Formula  Symmetry  System  experimental value  Functional  Remark  Result
La3Rh2NiSn3  P-62m  (10-10) face, slab thickness = 6.5 Å  -  DFT-r2SCAN  -  average nearest-neighbor distance 2.776 angstrom; slab thickness between the outermost nuclei 5.118 angstrom; min. internuclear distance 2.654 angstrom
TiMo2AlC2  P63/mmc  -  -  PET-OMat-S (machine-learned potential)  -  modulus of rigidity (Hill average) 125.9 GPa; E_VRH 315.0 GPa; elastic stiffness coefficient c11 368.8 GPa; elastic stiffness coefficient c12 115.7 GPa; elastic stiffness coefficient c13 144.2 GPa; elastic stiffness coefficient c33 350.4 GPa
V6PtGa  Pm-3  neutral vanadium monovacancy (v_V), 32 atoms/cell  -  r²SCAN+D3(BJ)-ATM  -  density of states within about 0.4 eV of the Fermi energy 1.069 states/eV per atom
Sc5Si2Te2  Cmce  -  -  DFT-HSE06  doubtful: it includes the strain energy of another functional's geometry  E_f -1.07 eV per atom
K2NaGaI4  P2/m  neutral antisite gallium on the iodine sublattice (Ga_I) (next to 2 Ga, 3 K and 1 Na), 32-atom supercell, referenced to the pure elements  -  DFT-HSE06  -  defect formation enthalpy ΔHf 4.34 eV
GaAlS3  P1  neutral aluminum monovacancy (V_Al) (4-fold site), 30 atoms/cell  -  DFT (LDA)  -  computed max. energy gap near EF 0.682 eV; computed energy gap between occupied and unoccupied states 0.142 eV
CdZnGeO4  I212121  neutral germanium monovacancy (V_Ge), 28-atom supercell, referenced to the pure elements  -  DFT-PBEsol  -  defect formation enthalpy ΔHf 10.89 eV
CsRbHOCl  Cm  -  -  DFT-PBEsol  -  effective mass of electrons 0.41 mₑ
HfSn2GeO8  P-4m2  neutral O vacancy (next to 1 Hf and 2 Sn), 24-atom cell  -  MS2  -  computed max. energy gap near EF 2.034 eV; computed energy gap between occupied and unoccupied states 2.034 eV
Ca3SnSe4  P4/mmm  (1 1 0) face, slab thickness = 8.8 Å  -  DFT-HSE06  -  ionization potential (IP) 4.21 eV
Pb2ZrSnO6  R3  -  -  DFT-PBEsol  -  ε(0) 73.8
IrPt3  P4/nmm  (1 0 0) face, slab thickness = 6.9 Å  -  DFT-HSE06  -  computed electronic band gap 0.00 eV
Sc3Fe8Ga  Cm  -  -  DFT-PBEsol  doubtful: it relaxed to a cell whose proportions differ from the given one's by over 8%  density of states within about 0.4 eV of the Fermi energy 0.857 states/eV per atom; spin polarization near the Fermi level -4.26 %; maximum site-projected spin moment 1.741 μB
In4GaP5  I-4m2  (1 0 0) face, slab thickness = 6.1 Å  -  DFT-HSE06  -  ionization potential (IP) 5.59 eV
Y4TeS3  Cmmm  -  -  DFT-r2SCAN  -  cell parameter a 8.158 angstrom; unit-cell edge length b 11.41 angstrom; lattice parameter c 3.992 angstrom; density ρ 5.177 g/cm^3; average nearest-neighbor distance 2.757 angstrom; mean bond length at the Te site for 6-fold coordination 3.056 angstrom
Cs2NaUCl6  Fm-3m  -  formation enthalpy -2200 kJ/mol (298.15 K, solution calorimetry)  DFT-PBEsol  -  E_f -1.87 eV per atom
2H-CuAlO2  P63/mmc  Te substituting for Al, 1 in 8  -  DFT (LDA)  doubtful: it includes the strain energy of another functional's geometry  energy of substitution 10.44 eV
W2TiMoS8  Pmm2  neutral hydrogen interstitial (H_i), 24 atoms/cell  -  r²SCAN+SOC  -  density of states within about 0.4 eV of the Fermi energy 0.181 states/eV per atom
RbZnP  P-6m2  Te substituting for P, 1 in 12  -  r²SCAN+D3(BJ)  doubtful  energy of substitution 0.27 eV
HfZrTa2Si2  I4mm  (100) surface, 7.6 Å film  -  BEEF-vdW  -  electron work function 4.33 eV
CaY2Te3  P-3m1  (11-20) face, slab thickness = 8.7 Å  -  DFT-r2SCAN  -  density of states within about 0.2 eV of the Fermi energy 0.490 states/eV per atom
Ag5F6  C2/m  -  -  DFT-PBEsol  -  cell parameter a 5.483 angstrom; unit-cell edge length b 9.704 angstrom; lattice parameter c 6.655 angstrom; density ρ 6.702 g/cm^3; average nearest-neighbor distance 2.287 angstrom; angle between the a and c axes of the conventional cell 113.9 deg
TiW2MoAl12  Pmm2  neutral antisite molybdenum on the tungsten sublattice (Mo_W) (site 2 of 2), 32 atoms/cell  -  DFT-r2SCAN  -  average outward breathing displacement of the defect's nearest neighbours 0.014 angstrom; maximum host-atom displacement 0.090 angstrom
RhCo2  P4/nmm  (100) surface, 10.3 Å film  -  DFT-PBEsol  -  average nearest-neighbor distance 2.420 angstrom; slab thickness between the outermost nuclei 8.997 angstrom; min. internuclear distance 2.335 angstrom
LaAgCuZn3  P-6m2  neutral helium interstitial (He_i), 36-atom supercell, referenced to the pure elements  -  BEEF-vdW  doubtful: it includes the strain energy of another functional's geometry  defect formation enthalpy ΔHf 1.37 eV
Ti2Nb2CN3  C2/m  (0 1 0) face, slab thickness = 7.6 Å  -  r²SCAN+SOC  doubtful: it includes the strain energy of another functional's geometry  surface energy σ 2.94 J/m²
FeCo2Ni2  R3m  (11-20) face, slab thickness = 4.9 Å  -  DFT (LDA)  doubtful: it includes the strain energy of another functional's geometry  surface energy σ 3.28 J/m²
gamma-InSe  -  selenium-site magnesium (Mg_Se) (site 2 of 2), on 1 of 14 sublattice sites  undoped InSe (rhombohedral, R3m): band gap 1.32 eV (indirect)  MGGAC  -  computed max. energy gap near EF 0.772 eV; computed energy gap between occupied and unoccupied states 0.000 eV
Ca6SeTe5  C2/m  -  -  PET-OMat-S (machine-learned potential)  -  bulk elastic modulus 38 GPa
Cr2Pd6Ni  Fmmm  (001) surface, 11.6 Å film  -  DFT-r2SCAN  not the ground state; doubtful  electron work function 4.73 eV
Cd5S3Se2  Imm2  (1 0 0) face, slab thickness = 8.4 Å  -  DFT-HSE06  -  ionization potential (IP) 6.46 eV
SrLa4Ag5  P4/mmm  (110) surface, 10.7 Å film  -  HISS  -  density of states within about 0.2 eV of the Fermi energy 0.765 states/eV per atom